Simulation summary

* CuYS2 (#8): PET-MAD-S 1.6 (machine-learned potential) volume 20.3 Å^3/atom; vs lab value: CuYS2 (Pnma): volume 21.06 Å³/atom (diffraction)
* AuSc2Ag (#225), at the lattice parameters of MgSc2Au: r²SCAN-L electronic DOS in a window of about ±0.2 eV centered on the Fermi energy 0.786 states/eV per atom, Fermi velocity averaged over the Fermi surface 4.179 10⁵ m/s
* Nb2NaRbO6 (#6), at the lattice parameters of KNaNb2O6: r²SCAN (remark: without LO-TO splitting) highest-frequency Γ mode without LO–TO splitting 867 1/cm
* SnGeBi2Te5 (#160), under uniaxial strain of +2.4% in the [1-100] direction, other dimensions fixed: r²SCAN+rVV10 (remark: without LO-TO splitting) highest-frequency Γ mode without LO–TO splitting 170 1/cm
* BiSbSTeSe (#8), +2% biaxial (100) strain at constant perpendicular cell length: PET-OMat-S+D3(BJ) (machine-learned potential) strain energy 6.327 meV/atom, average in-plane normal stress (+ tensile, − compressive) 1.720 GPa
* Cs3F2Br (P-3m1), -4.5% biaxial strain in the (10-10) plane: PBEsol strain energy 11.73 meV/atom, average in-plane normal stress (+ tensile, − compressive) -1.348 GPa
* Hg3Se2Te (#44): Stillinger-Weber (force field) (remark: without LO-TO splitting) highest-frequency Γ mode without LO–TO splitting 211 1/cm
* silica (#164): HSE06+D3(BJ) lowest zone-centre optic mode frequency (negative when imaginary) 575.8 1/cm
* AuRbS (#187): r²SCAN ΔHf -0.73 eV per atom
* TlMgLiO3 (#44): PBEsol K0 104 GPa
* Al3PtNb2 (#65), under biaxial strain of +2% in the (001) plane: BEEF-vdW lowest zone-centre optic mode frequency (negative when imaginary) 66.06 1/cm
* PtNiCa2N (#123): r²SCAN elastic modulus C33 312.4 GPa, elastic modulus C44 35.07 GPa, directionally averaged bare plasma frequency 3.538 eV, free-carrier plasma energy in the ab plane 1.259 eV, bare c-axis plasma frequency ωp,c 5.863 eV, ρ × λ (directional average) 20.82 10⁻¹⁶ Ω m²